Simulation summary

formula; space group; case; method; E_vac − E_CBM [eV]; observed
(114) Ga3CuP2Se2 surface; P-4m2; Ga3CuP2Se2-terminated, with Ga3CuP2Se2 beneath, from the bulk band edges; r2SCAN; 4.0; -
(10-11) IrMn2Ba3O9 surface; R-3m; terminated by a half-occupied layer of BaO, with Ba beneath, from the bulk band edges; r2SCAN; 3.0; -
wurtzite InAs; P63mc; (21-30) surface, ending in InAs over InAs, from the bulk band edges; r2SCAN+rVV10; 4.8; InAs (zincblende, F-43m): electron affinity = 4.9 eV (298 K)
(10-1) SnCa2SrTe4 surface; P2/m; CaSnTe2-terminated, with SrCaTe2 beneath, from the bulk band edges; r2SCAN+rVV10; 3.1; -
(101) InCu2BSe4 surface; I-4; Se-terminated, with B beneath, from the bulk band edges; HSE06; 4.1; -
(001) Cd3Hg2SeS4 surface; I-4m2; terminated by a half-occupied layer of Hg, with S beneath, from the bulk band edges; r2SCAN+rVV10; 5.2; -
Cu2In2Te3S; C2; (110) surface, ending in Te over In, from the bulk band edges; r2SCAN+rVV10; 4.5; -
(101) InMgBr3 surface; Pnma; Br-terminated, with In beneath, from the bulk band edges; HSE06; 3.9; -
Cu2CdSiTeSe3; Cm; (110) surface, ending in half a plane of Cd over Te, from the bulk band edges; r2SCAN; 4.0; -
(001) Sn5Ti3S12 surface; Pm; S-terminated, with Sn beneath, from the bulk band edges; HSE06; 4.6; -
(210) rock salt CaSe surface; Fm-3m; terminated by a half-occupied layer of CaSe, with CaSe beneath, from the bulk band edges; r2SCAN+rVV10; 2.6; CaSe (Fm-3m): electron affinity = 2.32 eV (temperature dependence of conductivity and thermionic emission)
(100) orthorhombic CaCsI3 surface; Pnma; terminated by 2 I, with Cs beneath, from the bulk band edges; HSE06; 2.3; -
(10-12) MgRbCl3 surface; P63/mmc; terminated by a half-occupied layer of Cl, with Mg beneath, from the bulk band edges; r2SCAN+rVV10; 1.9; -
YMgInTe3; Cmcm; (130) surface, ending in Mg over In, from the bulk band edges; r2SCAN+rVV10; 3.2; -
(100) VTa9O25 surface; I-4; terminated by a half-occupied layer of O, with TaO2 beneath, from the bulk band edges; r2SCAN; 4.7; -
(10-1) Zr(C2O4)(OH)2 surface; C2/c; O-terminated, with H beneath, from the bulk band edges; HSE06; 3.1; -
(010) Zn2CdMg2Se5 surface; Imm2; ZnSe-terminated, with CdSe beneath, from the bulk band edges; HSE06; 4.0; -
(10-11) Al4Ga2O9 surface; P-3c1; terminated by 3 O, with GaAl2 beneath, from the bulk band edges; HSE06; 2.6; -
(001) Bi2Ge2O7 surface; C2/m; terminated by a half-occupied layer of Bi, with 3 O beneath, from the bulk band edges; HSE06; 1.4; -
GaCr(BO3)2; R-3; (01-12) surface, ending in half a plane of B2O2 over 2 O, from the bulk band edges; HSE06; 4.1; -
(11-20) Cr2PbRb2O8 surface; R-3m; terminated by 2 O, with Rb2PbCr2O4 beneath, from the bulk band edges; HSE06; 4.0; -
(001) inverse spinel Al2NiO4 surface; P4122; terminated by a half-occupied layer of Al, with NiAlO4 beneath, from the bulk band edges; HSE06; 1.4; -
(110) rock salt BaO surface; -; terminated by a half-occupied layer of BaO, with BaO beneath, from the bulk band edges; HSE06; 0.5; BaO (Fm-3m): electron affinity = 0.57 eV (powder, quoted from Tsou and Hensley)
(110) ZnMg3Se4 surface; P-43m; Mg2Se2-terminated, with MgZnSe2 beneath, from the bulk band edges; r2SCAN+rVV10; 3.5; -